| crystal | symmetry | method | cell volume per atom [Å^3/atom] | experiment |
|---|---|---|---|---|
| TiP₂S₆ | P4₂/m | DFT-r2SCAN | 23.4 | TiP2S6 (Fdd2): volume = 24.13 Å³/atom (diffraction) |
| Ir₄GaAl₃ | P4/mmm | DFT-r2SCAN | 13.5 | - |
| lanthanum zinc titanate (La₂ZnTiO₆) | R3̄ | DFT-r2SCAN | 12.3 | La2ZnTiO6 (P21/c): volume = 12.33 Å³/atom (diffraction) |
| Li₄PmTm₃Se₈ | R3̄m | DFT-r2SCAN | 23.0 | - |
| La₅GeTe₄ | I4/m | r2SCAN+rVV10 | 33.2 | - |
| Heusler ScNi₂In | - | DFT-r2SCAN | 15.1 | - |
| Ag₃PuI₂Cl₆ | C2/m | r2SCAN+U | 28.9 | - |
| Ti₄Fe₈GeSi₃ | R3̄m | DFT-r2SCAN | 11.4 | - |
| Ti₈V₂Ir | C2/m | DFT-r2SCAN | 16.2 | - |
| La₃EuZr₄O₁₄ | R3̄m | DFT-r2SCAN | 14.2 | - |
| RuCuZnGa | F4̄3m | DFT-r2SCAN | 13.1 | - |
| KSrCu₂F₈ | I4̄ | DFT-r2SCAN | 13.7 | - |